Calculated properties

Formula; Symmetry; Functional; Remark; Atomic volume [Å³ per atom]; experimental value
AgBaFeNaO₈V₂; P3m1; r²SCAN; -; 12.9; -
Ba₃HfMnO₉Ti; P3m1; PET-OMat-S (machine-learned potential); -; 13.4; -
Sr3CaPd2Ni2As8; Cm; MACE-MPA-0 (machine-learned potential); -; 21.0; -
Cs₂InO₄Sc; P2/m; PBEsol; -; 16.3; -
Y2Pt2Bi; P4/mbm; PBEsol; -; 22.1; -
C₂GeSi₃; Cmc2₁; r²SCAN; -; 13.2; -
Cu₂Ni₅Ti; I4/mmm; EAM (force field); -; 11.7; -
HfU3N4; Pm-3m; LDA; -; 13.0; -
CrHf₄N₄; I4/m; PBEsol; -; 11.8; -
GaTi₃Zn₂; P4/mmm; SevenNet-l3i5 (machine-learned potential); -; 15.5; -
GeI₄K₂; Fmmm; r²SCAN; -; 43.5; -
In₃La₄Mg; R3̄m; PET-MAD-S 1.6 (machine-learned potential); -; 31.0; -
Cd₂Ga₂La₂Zn; Cm; HSE12; -; 23.9; -
CoCuHf₂; P4/mmm; PET-OMat-S (machine-learned potential); -; 16.3; -
AuPt₄Zn₃; Fmmm; r²SCAN; -; 14.8; -
Cd₂CuO₈P₂; P1̄; PBEsol; -; 12.6; volume = 12.51 Å³/atom (295 K, diffraction)
Sc₈Se₃Te; Amm2; PET-OMat-S (machine-learned potential); -; 20.5; -
NiSr₃; P6₃22; SevenNet-l3i5 (machine-learned potential); -; 41.5; -
LaMgSn; Fmmm; r²SCAN; -; 29.0; -
Au₂Ca₂Cu; Immm; AM05; doubtful: it relaxed to a cell whose proportions differ from the given one's by over 8%; 22.0; -
AcZn2VN4; I-42m; SevenNet-0 (machine-learned potential); -; 13.3; -
Ag₂AlLa₈; C2/m; PBEsol; -; 29.9; -
PdFeCu3Ni2; P1; PBEsol; -; 11.6; -
Fe₄Nb₃P₄Zr; Pm; PBEsol; -; 12.7; -